Simulation summary

| formula | space group | system | theory | result | measured |
|---|---|---|---|---|---|
| triclinic As1 S2 Te1 | P1 | - | vdW-DF3-opt2 | magnetization M 0.0 μB/atom | - |
| rhombohedral Sb1 Si1 Te3 | R3̄ | - | HSE06 hybrid DFT | calculated band gap Eg 0.9 eV | band gap = 0.6 eV (powder, optical absorption edge) |
| Bi2In3S7 | Cmc21 | neutral In vacancy, In-rich | r2SCAN+rVV10 | E_f -0.6 eV | - |
| tetragonal Au1 N2 P1 | I4̄2d | - | HSE06 hybrid DFT | calculated direct band gap 2.36 eV | - |
| hexagonal B4 Nb1 Ti1 (112̄4) | P6/mmm | - | r2SCAN+rVV10 | workfunction 4.3 eV | - |
| In16SnAs15 | I-43m | no spin | r2SCAN+rVV10 | D_calc 5.60 g/cm3; cohesive energy (E_coh) 3.18 eV/atom; DOS(EF) 0.191 per eV per atom | - |
| monoclinic Cl4 Er1 Na1 | P2/c | - | r2SCAN meta-GGA | D_calc 3.42 g/cm3; decomposition energy ΔEd (compound minus competing phases) -3 meV/atom | - |
| monoclinic Lu1 Nb1 O6 Sr2 | P2₁/c | - | HSE06 hybrid DFT | ΔEf -3.2 eV/atom | - |
| Ta4BTe8 | Pbam | - | r2SCAN+rVV10, from the Fermi surface | average plasma frequency 1.86 eV | - |
| orthorhombic Ba2 Ge2 Se5 | Pnma | - | r2SCAN meta-GGA | V/N 30 Å³/atom | - |
| Heusler Ni₂VAl | - | Vac_{Ni} (q = 0) defect | DFT (PBEsol) | change in net magnetic moment per vacancy 0.00 μB | - |
| orthorhombic Mg1 Ni1 Si3 | Cmmm | - | r2SCAN meta-GGA | calculated band gap Eg 0.0 eV | - |
| orthorhombic Pb1 S1 | Pnma | Bi_{Pb} defect | the study of a defect (r2SCAN+rVV10, against HSE06's band edges) | defect formation energy at mid-gap under the most favorable growth conditions -0.05 eV | - |
| orthorhombic Cs12 F28 Ir3 Mo1 | Immm | - | r2SCAN meta-GGA | shear modulus 8 GPa; Young modulus 22 GPa | - |
| monoclinic Ca7 Cd1 O16 Zn8 | Cm | - | r2SCANh | calculated band gap Eg 3.1 eV | - |
| grumiplucite (Bi₂HgS₄) | - | V_{S} (q = 0) defect, sulfur-rich environment | r2SCAN+rVV10 | E_f 1.4 eV | - |
| CoAsS | Pca21 | (100) surface, no spin | r2SCAN meta-GGA | specific surface energy 1.2 J/m² | - |
| Ruddlesden–Popper KLaTiO₄ | - | - | G₀W₀@r2SCAN | calculated minimum direct gap minus fundamental gap from G0W0, excluding exciton binding 0.13 eV | - |
| tetragonal Cd3 Hg2 S4 Se1 | I4̄m2 | - | r2SCAN meta-GGA | V/N 26 Å³/atom | - |
| orthorhombic O20 Sn7 Ti3 | Cmmm | - | G0W0 with the Bethe-Salpeter equation (from r2SCAN) | calculated G0W0+BSE optical gap 3.52 eV; lowest G₀W₀-BSE excitation energy at Q = 0 3.52 eV; calculated Eb of the optical-gap exciton 0.61 eV | - |
| ZrCoGe3 | Cmmm | - | r2SCAN meta-GGA | calculated band gap Eg 0.0 eV | - |
| orthorhombic As1 In1 Se1 | Pbam | - | DD-RSH-CAM with spin-orbit coupling | offset of the lowest direct gap above the band gap calculated with DD-RSH-CAM 0.14 eV | - |
| monoclinic Ag2 Ge1 S3 Te1 Zn1 | Cm | - | HSE06 hybrid DFT | hole Fermi surface complexity factor (HSE06) 6.5; smallest eigenvalue of the HSE06 hole effective mass tensor 0.33 mₑ; largest principal hole effective mass (HSE06) 10.72 mₑ; smallest HSE06-calculated vertical energy distance from the hole band to the next band near the VB edge 0.46 eV; assured Nv*K* for holes (HSE06) 5.4; assured hole density-of-states effective mass (HSE06) 2.46 mₑ | - |
| Ga2Se5 | C2/m | - | r2SCAN meta-GGA | optical dielectric constant calculated with r2SCAN 9.46 | - |
| orthorhombic Ag2 S1 Si1 Te2 | Cmc2₁ | - | r2SCAN meta-GGA | V/N 27 Å³/atom | - |
| cubic Ca3 Ga1 O1 | Pm3̄m | - | r2SCAN meta-GGA | shear modulus 43 GPa; Young modulus 103 GPa | - |
| orthorhombic Gd2 Hg1 | Pnma | - | r2SCAN+rVV10 | shear modulus 24 GPa; Young modulus 64 GPa | - |
| Sn4SI6 | C2/m | - | r2SCAN+rVV10 | V/N 36 Å³/atom | volume = 35.67 Å³/atom (diffraction) |
| hexagonal Ba4 H6 O1 | P6₃mc | - | HSE06 hybrid DFT | calculated direct band gap 3.88 eV; calculated band-gap energy (incl. SOC) 3.83 eV | - |
| Sc5O6 | C2/m | (001) surface | r2SCAN meta-GGA | workfunction 3.2 eV | - |
| Mg3TeO6 | R-3 | - | r2SCAN meta-GGA | ΔEf -2.4 eV/atom | - |
| ScPt5Si | P4/mmm | (113) surface | r2SCAN meta-GGA | specific surface energy 2.0 J/m² | - |